Computed values

With the study of a defect (r2SCAN+rVV10, against HSE06's band edges), we obtain for Y on Th's site in Th3Sn2O8 in I4/mmm a mid-gap defect formation energy in the most favourable chemical-potential limit of 0.19 eV. With r2SCAN+rVV10, we obtain for trigonal Ca₂Th₃ in P-3m1, trigonal a volume per atom of 34.7 Å3/atom. Calculations on rhombohedral Na₄O₁₂Si₃Sn₂ in R-3c, rhombohedral with DD-r2SCANH with spin-orbit coupling yield an Eg^dir − Eg (DD-r2SCANH) of 0.00 eV. With DFT-r2SCAN, we obtain for orthorhombic DyGe₂Ir in Immm, orthorhombic a formation energy of -0.88 eV/atom. Calculations on orthorhombic Ga₃Hf₂Sb (010) in Cmcm, orthorhombic with DFT-r2SCAN yield a work function of 4.39 eV. With DFT-r2SCAN, we obtain for cubic Pt₂ZnZr (111) in Fm-3m, cubic a surface energy σ of 1.50 J/m^2. Calculations on hexagonal In₄Ni₂Tm₃ in P-6, hexagonal with DFT-r2SCAN (remark: 4f moments left out) yield a net magnetization of 0.00 μB/atom. Calculations on orthorhombic KLuO₄Sn in Pnma, orthorhombic with r2SCAN+rVV10 yield a density of 6.96 g/cm³, an energy above the convex hull of competing phases of -2 meV atom⁻¹ and a cohesive energy of 5.55 eV/atom. Calculations on GaSb grown at 525 °C (anion share 0.45) with Cd at a doping level of 10^19 cm⁻³ with HSE (33% exact exchange) defect energies in mass action (remark: in holes, at the solubility limit) yield a log₁₀(doping limit/cm⁻³) of 19.69. Calculations on trigonal Cl₂F₈Ra₅ in P3m1, trigonal with DFT-r2SCAN yield a net magnetization of 0.00 μB/atom. Calculations on rhombohedral F₆PbSn in R-3, rhombohedral with DFT-r2SCAN yield a formation energy of -2.69 eV/atom. With r2SCAN+rVV10, we obtain for the (121) surface of LuAlO3 in Pnma a surface energy σ of 1.99 J/m^2. Calculations on trigonal Al₄BaLa in P-3m1, trigonal with DFT-r2SCAN yield a net magnetization of 0.00 μB/atom. Calculations on tetragonal BiFSr₂ in P4/mmm, tetragonal with r2SCAN+rVV10 yield a net magnetization of 0.00 μB/atom. Calculations on cubic Co₂TiZr in Fm-3m, cubic with DFT-r2SCAN yield a ⟨γ⟩_Wulff of 2.10 J/m^2, a flatness of the Wulff construction of 1, an elongation of the equilibrium morphology of 1 and a formation energy ΔEf for a 5 nm crystallite of -0.068 eV/atom. With DFT-r2SCAN, we obtain for orthorhombic HfIrSi (101) in Pnma, orthorhombic a surface energy σ of 2.35 J/m^2. Calculations on B-doped Si (7×10¹³ cm⁻³) under +0.42% strain with effective-mass theory with HSE06 parameters and dopant level, in ionisation statistics yield an impurity freeze-out temperature of 51.5 K. Calculations on trigonal BeN₂Zr in P3m1, trigonal with DFT-r2SCAN yield a density of 5.00 g/cm³, an energy above the convex hull of competing phases of 192 meV atom⁻¹ and a cohesive energy of 6.14 eV/atom. With PBEsol, we obtain for HfO2: monoclinic HfO2 with 1 Ag, 2 N and 1 H added, and 3 O removed, structure 924ab5 an energy relative to the initial configuration of 0.46 eV. With r2SCAN-D4, we obtain for Zn(pyrazine)[Pt(CN)4] at −0.4% strain a SO₂ binding energy of 69.0 kJ mol⁻¹, a CO₂ binding energy of 41.7 kJ mol⁻¹, a pore-limiting diameter (PLD) of 3.9 angstrom and a fractional free volume of 52.4 %. With r2SCAN with broken-symmetry determinants, we obtain for NV (charge state −1) in diamond of ¹³C isotopic fraction 2.27% an energy of the spin-zero state above the triplet of 0.29 eV. With DFT-r2SCAN, we obtain for orthorhombic K₂BiF₅ (potassium pentafluorobismuthate(III)) in Cmcm, orthorhombic a volume per atom of 17.8 Å3/atom. Calculations on interstitial H in LaYAl2O6 in R32 with DFT-r2SCAN yield a binding energy of an extra hydrogen atom to the host lattice of -3.38 eV, a relaxation volume of one H interstitial of 4.4 Å^3 and a change in total magnetic moment of the cell on adding one H atom of 1 μB. Calculations on monoclinic ClCuP₄Se₃ (100) in P2₁/c, monoclinic with r2SCAN+rVV10 yield a semilocal EA of 3.49 eV and an ionization potential (semilocal DFT) of 5.16 eV. With PET-OMat, on slabs that it relaxed and DFT didn't, we obtain for thenardite-type cadmium orthosilicate (face: (0 1 0)) a mean surface energy γ of the equilibrium morphology, with slab geometries optimised by an ML potential alone of 0.63 J/m^2, a fraction of the equilibrium crystal shape covered by its dominant {hkl} family, from slabs relaxed only with a machine-learning potential of 73 %, a Wulff shape flatness (slabs relaxed with an MLIP only) of 1.25, an elongation of the equilibrium crystal habit, based on surface slabs optimised with a machine-learned potential alone of 1.11, an equilibrium morphology sphericity from slabs optimized solely with a machine learning force field of 0.89 and a {010} facet fraction in the Wulff construction (MLIP-relaxed slabs, no DFT relaxation) of 13 %. Calculations on a 1 µm thick InP layer with a doping concentration of 3 × 10¹⁶ cm⁻³ with DFT-PBEsol yield a formation energy relative to the binaries of 0.0 meV atom⁻¹. With r2SCAN+rVV10, we obtain for tetragonal IrLa in P4/mmm, tetragonal a volume per atom of 22.6 Å3/atom. With DFT-r2SCAN, we obtain for an oxygen interstitial in rhombohedral GdKO₂ in R-3m, rhombohedral a binding energy of an extra oxygen atom to the host lattice of -0.45 eV, a relaxation volume of one O interstitial of 9.0 Å^3 and a change in total magnetic moment of the cell on adding one O atom of 0.00 μB. As measured, InBr (Cmcm) has a volume of 32.67 Å³/atom (diffraction). With DFT-r2SCAN, we obtain for InBr in Fm-3m a volume per atom of 36.4 Å3/atom. With DFT-HSE06, we obtain for orthorhombic Ag₂SeO₄ (silver(I) selenate) in Fddd, orthorhombic a calculated Eg^dir of 2.39 eV. Calculations on La3Y in Pm-3m with DFT-PBE yield a formation energy of 0.01 eV/atom. With DFT-r2SCAN, we obtain for tetragonal BiF₄K in I4₁/amd, tetragonal a formation energy of -2.77 eV/atom.